DFT results

Compound, Symmetry, System, Functional, Result, lab value
Na3TeF, "Pm-3m, no. 221", -, PBEsol, lattice constant a 4.674 Å; density 3.507 g/cm³; mean distance to the nearest neighbour 2.530 Å; mean distance from Na to its 2 nearest neighbours 2.337 Å, "a = 4.703 Å (powder, X-ray diffraction)"
WSTe, -, "Mo substituting for W (6-fold site) in a sheet, 1 in 12", r²SCAN, lattice constant a 3.371 Å; lattice constant b 5.798 Å; height between the outermost atoms 3.681 Å; mean distance from the doped site to its 6 nearest neighbours 2.534 Å; change in area per atom 0.067 %, -
ZrTiNi2Ge2, "R3m, no. 160", "Nb at the Zr position (Nb_Zr), 1 in 4", r²SCAN, lattice constant a 4.043 Å; lattice constant c 19.86 Å; mean distance from the doped site to its 4 nearest neighbours 2.453 Å; change in volume per atom -1.085 %, -
Rb4In2S5, P-1, -, HSE06, lattice constant a 7.718 Å; lattice constant b 9.448 Å; lattice constant c 10.94 Å, -
tetragonal diplatinum silicide, -, "Pb at the Si position (Pb_Si), 1 in 8", r²SCAN, lattice constant a 3.969 Å; lattice constant c 6.142 Å; mean distance from the doped site to its 8 nearest neighbours 2.704 Å; change in volume per atom 4.443 %, -
Pb2GeTeSe2, C2/m, -, PBEsol, lattice constant a 7.349 Å; lattice constant b 12.86 Å; lattice constant c 4.251 Å; density 7.809 g/cm³; mean distance to the nearest neighbour 2.934 Å; mean distance from Te to its 6 nearest neighbours 3.101 Å, -
Ga2BAs2Sb, "Cm, no. 8", "C at the B position (C_B), 1 in 5", r²SCAN, lattice constant a 6.810 Å; lattice constant b 11.60 Å; lattice constant c 3.924 Å; mean distance from the doped site to its 4 nearest neighbours 2.190 Å; change in volume per atom 0.022 %, -
SrMg2Rh2, "I4/mmm, no. 139", "Ca at the Mg position (Ca_Mg), 25% Ca", r²SCAN, lattice constant a 4.419 Å; lattice constant c 11.32 Å; mean distance from the doped site to its 4 nearest neighbours 2.792 Å; change in volume per atom 5.348 %, -